First-principles data

Within r2SCAN meta-GGA, the K3BP2(110) surface (space group C2/c) is found to have an E_surf of 0.27 J/m^2.
Within r2SCAN meta-GGA, Nd3In4Ge (space group I4/mcm) is found to have a density of 7.47 g cm⁻³, a ΔE vs. competing phases of 6 meV/atom and a Fermi-level density of states of 0.52 per eV per atom.
Y4GeTe3 (space group R-3m) was studied in r2SCAN meta-GGA, where its modulus of elasticity in shear equals 37 GPa and its Young modulus equals 93 GPa.
the Sr2Cd15Sn2(10-10) surface (space group R-3m) was studied in r2SCAN meta-GGA, where its vacuum work function equals 3.82 eV.
Within r2SCAN meta-GGA, Nb2V2C3 (space group C2/m) is found to have a modulus of elasticity in shear of 145 GPa and a Young modulus of 362 GPa.
CdAlSbTe (space group R3m) was studied in HSE06 hybrid DFT, where its total magnetic moment per atom equals 0.00 μ_B/atom.
Within r2SCAN+D4, SbP (space group R3m) is found to have a formation energy from the elements of 0.09 eV/atom.
Within HSE06, on the structure from r2SCAN+U, of the electrons alone, at long wavelengths, Na2CoV2O7 (space group P-421m) is found to have a linear birefringence of 0.204 and a refr. index of 1.765.
Ag2MgSiTe4 (space group I-4) (temperature: 300) was studied in Boltzmann equation in r2SCAN+rVV10, where its κ_l,avg (300 K, phonon BTE, r2SCAN) equals 0.82 W/mK, its minimum over directions of the lattice thermal conductivity κ_l at 300 K from r2SCAN Boltzmann transport equals 0.77 W/mK, its highest-to-lowest directional ratio of lattice thermal conductivity κ_l at 300 K obtained by solving the BTE with r2SCAN force constants equals 1.09, its average frequency-normalised phonon broadening at 300 K from r2SCAN including dispersion interactions equals 4.1 % and its relative coherence contribution to the lattice thermal conductivity at 300 K (dispersion-corrected r2SCAN) equals 11.23 %.
Within HSE06 hybrid DFT, Cu2ZnSiTeSe3 (space group P1) is found to have a total magnetic moment per atom of 0.00 μ_B/atom.
CsTbBeSe3 (space group Cmcm) was studied in r2SCAN meta-GGA, where its formation energy from the elements equals -1.65 eV/atom.
La5AsS4 (space group I4/mmm) was studied in r2SCAN meta-GGA, where its volume equals 26.4 Å³ per atom.
the 312 MAX phase Ti3GeC2(10-10) surface was studied in r2SCAN meta-GGA, where its vacuum work function equals 3.99 eV.
Within r2SCAN meta-GGA, zircon-type YVO4 is found to have an ε_s of 11.2. As measured, it has a static permittivity of 9.9 (polycrystal, microwave dielectric measurement).
8H-ZnS was studied in r2SCANh, where its high-frequency dielectric constant equals 5.18, its frequency of the lowest-lying optic mode at the zone centre equals 34 1/cm and its highest optical phonon frequency for q → 0 including the nonanalytic term equals 348 1/cm. In the lab, ZnS (phase not stated) shows an electronic permittivity of 5.14 (298 K).
Within r2SCAN, from the Fermi surface, HoMn2Ge2 (space group I4/mmm) is found to have a mean plasma frequency of 1.74 eV.
NbFe6Ge6 (space group P6/mmm) was studied in r2SCAN+DMFT at 600 K with a fixed double counting, paramagnetic, with an assumed rate for phonons, where its DMFT resistivity at 600 K equals 129 μΩ·cm.
Within r2SCAN meta-GGA, the (010) surface of Sc3O2N (space group Immm) is found to have a vacuum work function of 2.24 eV.
ScPb3 (space group Pm-3m) was studied in r2SCAN meta-GGA, where its density equals 10.12 g cm⁻³, its ΔE vs. competing phases equals 97 meV/atom, its cohesive energy E_c equals 3.28 eV/atom and its Fermi-level density of states equals 0.71 per eV per atom.
Within r2SCAN meta-GGA, L10-ordered MnGa is found to have a smallest unscreened plasma frequency for any polarisation direction of 3.12 eV, a highest Drude plasma frequency along any direction of 4.57 eV, a plasma frequency ω_p along a of 3.12 eV, a b-axis plasma frequency of 3.12 eV, an ω_p (E ∥ c) of 4.57 eV and a square root of the Fermi-surface average of v_F² of 4.72 10⁵ m/s.
Within r2SCAN meta-GGA, the (110) surface of Li2CuSb (space group F-43m) is found to have a valence band maximum below the vacuum level of 3.38 eV.
BeB2C2 (space group Pmmn) was studied in HSE06 hybrid DFT, where its calculated E_g^dir equals 1.67 eV.
Pb3TiO5 (space group P21) was studied in G0W0@r2SCAN (with r2SCAN's spin-orbit coupling added), where its calculated lowest direct G₀W₀ quasiparticle gap including SOC equals 4.13 eV and its calculated offset of the smallest direct gap above the band gap in G0W0 with SOC equals 0.17 eV.
Within r2SCANh, BaSr3Zr4O12 (space group P4/mmm) is found to have a calculated bandgap energy of 4.67 eV.
Ba5Ga6O14 (space group P21/c) was studied in HSE06 hybrid DFT, where its calculated bandgap energy equals 4.75 eV.
Cu2BeSnSe4 (space group I-4) was studied in r2SCAN+rVV10, where its aa component of the lattice thermal conductivity tensor at 300 K (BTE with r2SCAN force constants) equals 6.56 W/mK, its r2SCAN lattice thermal conductivity κ_L in the b direction at 300 K from the phonon Boltzmann equation equals 6.56 W/mK, its lattice contribution to the c-axis thermal conductivity at 300 K from Boltzmann transport theory at the r2SCAN level equals 6.49 W/mK, its phonon mean-free-path at a normalised accumulated thermal conductivity of 0.5 at 300 K (Peierls–Boltzmann equation, r²SCAN) equals 116.2 nm, its r2SCAN-BTE orientationally averaged lattice thermal conductivity at 300 K in the isotopically pure limit equals 6.64 W/mK and its four-phonon contribution to the total scattering rate of heat-carrying phonons at 300 K (BTE, r2SCAN) equals 14.9 %.
InVO4 (space group Cmcm) (temperature: 300, grain: 20, mass of: In, mass: 24.3) was studied in Boltzmann equation in the hybrid HSE06, with In's mass set to 24.3, where its relative coherence contribution to the lattice thermal conductivity at 300 K (BTE, HSE06, mass of one element modified) equals 2.46 %, its relative contribution of four-phonon processes to the scattering of heat-carrying modes at 300 K, from the HSE06 Boltzmann transport equation with the atomic mass of one element modified equals 7.2 %, its median mean free path for heat conduction at 300 K from the phonon Boltzmann equation with HSE06 and a modified mass for one element equals 39.4 nm, its a-axis lattice thermal conductivity at 300 K (BTE, HSE06, atomic mass of one element modified) equals 18.60 W/mK, its lattice thermal conductivity along the b axis at 300 K from the Boltzmann transport equation in HSE06 with the atomic mass of one element changed equals 13.36 W/mK and its c-axis κ_L at 300 K (HSE06, phonon BTE, one element's mass modified) equals 13.16 W/mK.
ilmenite NaSbO3 was studied in HSE06+D3, where its total magnetic moment per atom equals 0.00 μ_B/atom.
ilmenite CdTiO3 was studied in Boltzmann equation in r2SCAN+rVV10, where its r2SCAN BTE coherent share of κ_lat at 300 K equals 5.84 %, its highest-to-lowest directional ratio of lattice thermal conductivity κ_l at 300 K obtained by solving the BTE with r2SCAN force constants equals 1.17, its minimum over directions of the lattice thermal conductivity κ_l at 300 K from r2SCAN Boltzmann transport equals 6.11 W/mK, its average phonon linewidth-to-frequency ratio at 300 K from the Boltzmann transport equation with r2SCAN equals 2.66 % and its average lattice thermal conductivity at 300 K (r2SCAN+rVV10) equals 6.81 W/mK.
Within r2SCAN+rVV10, MgCdSe2 (space group Pmn21) is found to have a total magnetic moment per atom of 0.00 μ_B/atom.
TiV2C (space group Cmcm) was studied in r2SCAN meta-GGA, where its density equals 5.83 g cm⁻³, its ΔE vs. competing phases equals 89 meV/atom and its Fermi-level density of states equals 0.69 per eV per atom.
Within r2SCAN meta-GGA, Zn2PI (space group I-42d) is found to have a density of 4.67 g cm⁻³, a ΔE vs. competing phases of -12 meV/atom and a cohesive energy E_c of 2.35 eV/atom.